{"formula": "wurtzite CdSe", "sg": "P63mc", "case": "+1% uniaxial strain along [0001]", "lab value": "unstrained CdSe (hexagonal, P63mc): band gap = 1.8 eV", "xc": "PBEsol+D3(BJ)", "theoretical bandgap energy [eV]": 0.75}
{"formula": "Ga4Al4NP7", "sg": "Cm", "xc": "GGA-PBE", "remark": "doubtful: the gap is so narrow that the bands may be inverted", "electron effective mass [m₀]": 0.16}
{"formula": "copper(I) tetrabromoaluminate", "sg": "Cmmm", "lab value": "CuAlBr4 (P-42c): optical gap = 4.39 eV (powder, diffuse reflectance onset)", "xc": "PBEsol0", "theoretical bandgap energy [eV]": 1.92}
{"formula": "cubic perovskite KTO", "case": "uniaxial strain ∥ [111]: -4.5%, transverse dimensions constant", "lab value": "unstrained KTaO3 (cubic perovskite, Pm-3m): highest zone-centre phonon = 838 cm⁻¹ (232 K, infrared reflectance)", "xc": "r²SCAN", "remark": "without LO-TO splitting", "highest Γ-point phonon frequency [cm^-1]": 606}
{"formula": "zinc selenide", "case": "+3% equibiaxial strain in (111)", "lab value": "unstrained ZnSe (F-43m): electronic permittivity = 5.9, refractive index = 2.41 (at 10600 nm)", "xc": "GGA-PBE", "remark": "doubtful", "mean electronic dielectric constant ε∞": 7.630, "long-wavelength index of refraction (isotropic average)": 2.762}
{"formula": "NaCl-type thallium(I) bromide", "lab value": "TlBr (Pm-3m): shear modulus = 8.9 GPa, Young's modulus = 23 GPa", "xc": "GGA-PBE", "isotropic shear modulus μ (Hill approximation) [GPa]": 6.48, "isotropic Young's modulus in the Voigt–Reuss–Hill (VRH) scheme [GPa]": 17.19, "c11 [GPa]": 34.99, "c12 [GPa]": 7.10, "c44 [GPa]": 3.66}
{"formula": "chromium(II) fluoride", "sg": "P2₁/c", "case": "+2.4% equibiaxial strain in (100)", "lab value": "unstrained CrF2 (distorted rutile, P21/c): ordered moment = 3.96 μB (for Cr)", "xc": "PBE+D3(BJ)", "highest spin magnetic moment among all atomic sites [μ_B]": 3.079, "E_strain [meV/atom]": 4.264, "direction-averaged in-plane stress σip (positive for tension) [GPa]": 2.305}
{"formula": "PbSi2CGe2", "sg": "P3m1", "case": "-1.6% biaxial strain in the (0001) plane", "xc": "r2SCAN+rVV10", "mean density of states in a window of roughly ±0.2 eV centred on EF [states/eV per atom]": 0.235, "direction-averaged in-plane stress σip (positive for tension) [GPa]": -3.395}
{"formula": "Sr₂CaHf₂O₇", "sg": "I4mm", "xc": "r²SCAN", "remark": "doubtful: it includes the strain energy of another functional's geometry", "ΔEf [eV atom⁻¹]": -3.58}
{"formula": "ZrSn₂S₃Se₃", "case": "two-dimensional crystal, in the unit cell of TiSn₂S₃Se₃", "xc": "r²SCAN", "electron effective mass [m₀]": 0.38}
{"formula": "Hf₄PtMg", "sg": "C2/m", "xc": "GGA-PBE", "average volume per atom [Å³ per atom]": 20.7}
{"formula": "Zn₂PbBi", "sg": "Pm", "xc": "GGA-PBEsol", "vt (polycrystal) [km s⁻¹]": 1.461, "Debye temperature from elastic wave velocities [K]": 171.4}
{"formula": "Pb₅Ge₂Si₅", "sg": "P3m1", "case": "at 8 GPa", "xc": "GGA-PBEsol", "mean density of states in a window of roughly ±0.4 eV centred on EF [states/eV per atom]": 0.353}
{"formula": "PrRh₃C₂", "sg": "P6/mmm", "xc": "PET-OMat-S (machine-learned potential)", "average volume per atom [Å³ per atom]": 13.2}
{"formula": "BaSrAu₁₀", "sg": "P6/mmm", "xc": "WC", "mean density of states in a window of roughly ±0.4 eV centred on EF [states/eV per atom]": 0.360}
{"formula": "SiO2", "sg": "C2", "case": "at 2.5 GPa", "lab value": "SiO2 (P3221) at ambient pressure: volume = 12.56 Å³/atom (298 K, diffraction)", "xc": "Vashishta (force field)", "average volume per atom [Å³ per atom]": 15.8}
{"formula": "sodium antimonide", "sg": "Pmm2", "case": "at 2 GPa", "lab value": "Na3Sb (P63/mmc) at ambient pressure: volume = 29.48 Å³/atom (diffraction)", "xc": "GGA-PBEsol", "average volume per atom [Å³ per atom]": 25.4}
{"formula": "NbWAsP₃", "sg": "Cm", "case": "+2.4% (001) biaxial strain, out-of-plane dimension fixed", "xc": "GGA-PBEsol", "mean density of states in a window of roughly ±0.2 eV centred on EF [states/eV per atom]": 0.455, "E_strain [meV/atom]": 20.51, "direction-averaged in-plane stress σip (positive for tension) [GPa]": 8.438}
{"formula": "Ti₂PtNiSi₄", "sg": "Pm", "case": "+1% (001) biaxial strain, out-of-plane dimension fixed", "xc": "PET-OMat-S (machine-learned potential)", "E_strain [meV/atom]": 2.668, "direction-averaged in-plane stress σip (positive for tension) [GPa]": 2.799}
{"formula": "TiSnS₂Se₂", "sg": "Cm", "xc": "GGA-PBE", "average volume per atom [Å³ per atom]": 24.3}
{"formula": "CuAu-ordered copper indium diselenide", "case": "ε_[001] = +1%, uniaxial", "lab value": "unstrained CuInSe2 (I-42d): volume = 24.30 Å³/atom (293 K, diffraction)", "xc": "PET-OMat-S (machine-learned potential)", "average volume per atom [Å³ per atom]": 25.4}
{"formula": "yttrium chromite", "sg": "Pnma", "case": "+2.4% shear deformation between [100] and [001]", "xc": "PBE+U", "remark": "not the ground state", "magnetic moment [Bohr magnetons per atom]": 0.60}
{"formula": "TiSSe", "sg": "P3m1", "xc": "DFT-LDA", "mean density of states in a window of roughly ±0.2 eV centred on EF [states/eV per atom]": 0.307}
{"formula": "Fe₄CoPtNi₄", "sg": "Pm", "xc": "GGA-PBE", "magnetic moment [Bohr magnetons per atom]": 1.53}